{"compound": "orthorhombic Ge1 Hg2 O4", "space_group": "No. 70", "system": "2D slab, number of layers: 1", "method": "PBE+D3", "electron effective mass [mₑ]": 0.61}
{"compound": "orthorhombic F1 Mn1 O1", "space_group": "No. 62", "system": "2D slab, 2 monolayers", "method": "PBE+U", "E_vac − E_CBM [eV]": 7.2}
{"compound": "hexagonal Ce2O3(0001)", "system": "slab thickness = 5.9 Å", "method": "SevenNet-l3i5 (machine-learned potential)", "surface energy per unit area [J m-2]": 0.6}
{"compound": "trigonal K2 O1", "space_group": "No. 147", "method": "DFT (PBE)", "V/N [Å³ per atom]": 22, "experimental value": "K2 O1 (Fm-3m): volume 22.22 Å³/atom (diffraction)"}
{"compound": "Br2 Cd1 Cl4 Ge1", "system": "2D slab", "method": "DFT (PBEsol)", "electron effective mass [mₑ]": 3.77}
{"compound": "rutile TiO2(001)", "space_group": "No. 136", "system": "slab thickness = 5.8 Å", "method": "DFT-LDA", "VBM depth below vacuum [eV]": 7.1, "experimental value": "ionisation energy 7.57 eV (single crystal, (001) face, UPS work function plus XPS valence-band edge)"}
{"compound": "orthorhombic ordered In0.5Al0.5N(100)", "space_group": "No. 33", "system": "slab thickness = 8.6 Å", "method": "r2SCAN meta-GGA", "⟨d_NN⟩ [angstrom]": 1.891, "geometric slab thickness excluding atomic radii [angstrom]": 6.805, "minimum interatomic distance [angstrom]": 1.759}
{"compound": "tetragonal Bi1 O8 Si2 Ta1(100)", "space_group": "No. 119", "system": "slab thickness = 10.3 Å", "method": "DFT-LDA", "calculated E_g (direct) [eV]": 2.265}